Calculated properties

According to LDA, Mn_Cu in Co1 Cu1 Sn4 (space group P4/mmm) (1-in-4 replacement) (remark: doubtful: it includes the strain energy of another functional's geometry) has a substitution energy of 0.73 eV.
At the PBEsol level, a neutral W-on-V antisite in V4W5 (space group I4/mmm) (27-atom cell) shows a density of states N(E) averaged over approximately EF ± 0.4 eV of 0.707 states/eV per atom.
According to PBEsol, MgCuP (space group P63/mmc) has an E_form of -0.42 eV per atom.
According to PBEsol, the (001) La2 N4 W1 surface (space group Fddd) (16.4 Å thick layer) has an electron affinity χ of 3.85 eV.
At the PBEsol+DMFT level, Al2 Cr1 Ir1 (space group Fm-3m) shows a calculated bandgap energy of 0.00 eV.
At the r²SCAN level, Ga_i^{0} in Bi1 Ga2 Sn2 (space group I4/mmm) (supercell size: 25 atoms) shows a maximum displacement of a host atom from its unrelaxed position of 0.531 Å.
At the r²SCAN level, Se_Pb^{0} (site 4 of 4) in Pb8 S5 Se3 (space group P-1) (supercell size: 32 atoms) shows a mean outward NN displacement Δr around the defect of 0.023 Å and a maximum displacement of a host atom from its unrelaxed position of 0.363 Å.
According to HISS, Lu_Sr in B2 Co1 O6 Sr2 (space group C2/m) (1-in-6 replacement) (remark: not the ground state; doubtful) has a calculated widest gap in the density of states around EF of 3.087 eV. In the lab, undoped B2 Co1 O6 Sr2 (C2/m) shows a band gap of 3.5 eV (powder, UV-vis diffuse reflectance).
At the HSE06 level, the (11-20) Ag1 Ba2 Li1 P2 surface (space group P-6m2) (8.9 Å thick layer) shows a calculated minimum direct band gap of 1.286 eV.
According to PBEsol, Vac_Li^{0} (site 2 of 2) in Ir1 Li2 Mg1 O4 (space group P2/m) (supercell size: 32 atoms) (remark: doubtful: two programs disagree under PBEsol) has a net spin magnetization integrated over the cell of 3.376 μ_B.
According to HSE06, the (100) surface of BaAgSn (space group P4/nmm) (4.9 Å film) (remark: doubtful) has a density of states N(E) averaged over approximately EF ± 0.2 eV of 0.373 states/eV per atom.
According to PBEsol, Au3 Hf2 (space group P4/nmm) has a B0 of 169 GPa.
According to LDA, the (101) palladium(II) sulfide surface (space group P4_2/mmc) (12.1 Å thick layer) (remark: doubtful: it includes the strain energy of another functional's geometry) has a surface energy per unit area of 0.83 J/m².
At the PBEsol level, the (110) N5 Zr6 surface (space group C2/m) (13.9 Å thick layer) shows an electron work function of 3.36 eV.
At the PBEsol level, P_C in C2 Se1 Sn1 V4 (space group P-6m2) (1-in-8 replacement) shows a density of states N(E) averaged over approximately EF ± 0.4 eV of 0.736 states/eV per atom.
According to HSE06, Ge4 Se1 Sn2 Te5 (space group Pm) has a calculated widest gap in the density of states around EF of 0.269 eV and a calculated gap between the highest occupied and lowest unoccupied levels of 0.269 eV.
According to r2SCAN+D3(BJ)-ATM, F_O in Al1 H1 O4 Sr3 (space group I4/mcm) (1-in-16 replacement) has a calculated widest gap in the density of states around EF of 5.122 eV and a calculated gap between the highest occupied and lowest unoccupied levels of 0.000 eV.
At the MS1 level, Ti3Pt (space group Pm-3n) shows a density of states N(E) averaged over approximately EF ± 0.4 eV of 1.170 states/eV per atom.
At the r2SCAN+rVV10 level, a neutral Se vacancy (site 3 of 4) in TiMo3Se8 (space group Pmm2) (48-atom cell) shows a density of states N(E) averaged over approximately EF ± 0.4 eV of 0.354 states/eV per atom.
According to PBEsol, Fe2 La3 O14 Sb3 (space group R-3m) has a volume per atom of 13.1 Å3/atom.
At the PBEsol level, a thin film exposing the (110) face of Al1 Ir1 Ru1 Ti1 (thickness ≈ 11 Å, Tl substituted for the outermost Al) shows a density of states N(E) averaged over approximately EF ± 0.2 eV of 0.590 states/eV per atom.
At the r²SCAN level, As_S (site 1 of 3) in Pt1 S6 Ta2 (space group C2/m) (1-in-18 replacement) (remark: doubtful: it includes the strain energy of another functional's geometry) shows a substitution energy of 1.66 eV.
At the PET-OMAD-S (machine-learned potential) level, BaCa4TeSe4 (space group C2/m) shows a volume per atom of 28.3 Å3/atom.
At the HISS level, a thin film exposing the (110) face of Fe3 Ni2 Pt1 (film thickness ~7 Å, plane indexed on the ordered lattice) shows a magnetization M of 1.96 μB/atom.
According to PBEsol, Sc_Ru^{0} in Pd4 Ru1 Sc5 (space group P4/mmm) (supercell size: 40 atoms) has a density of states N(E) averaged over approximately EF ± 0.4 eV of 0.707 states/eV per atom.
At the revTPSS level, Vac_Ag^{0} (site 1 of 2) in Ag2 Mg1 Mn1 O4 (space group P2/m) (supercell size: 32 atoms) shows a net spin magnetization integrated over the cell of 11 μ_B and a largest atomic spin magnetic moment of 2.796 μ_B.
At the PBEsol+DMFT level, the (10-10) Al1 Au1 Ni1 Zr1 surface (space group P-3m1) (3.7 Å thick layer) shows a largest long-lived d-shell local moment in the paramagnetic state of 0.064 μ_B, a largest instantaneous d-shell magnetic moment of 1.009 μ_B and a m*/m_band of 1.085.
At the HSE06 level, Ir4 Sc1 Y3 (space group P4/mmm) shows a calculated bandgap energy of 0.00 eV.
At the GAM level, a sheet of HfTe2 (space group R-3m) (3 layers) shows a density of states N(E) averaged over approximately EF ± 0.2 eV of 0.259 states/eV per atom.
According to r²SCAN, the (11-20) Mg2 Pd3 Sn2 surface (space group R3m) (6.7 Å thick layer) has an electron work function of 4.31 eV.
According to SevenNet-l3i5 (machine-learned potential), Mo3 Ta4 (space group C2/m) has an E_form of -0.15 eV per atom.
At the PBEsol level, Br4 Cl2 Mn1 Tl2 (space group I4/mmm) (remark: without LO-TO splitting) shows a top zone-centre optical mode of 356 1/cm.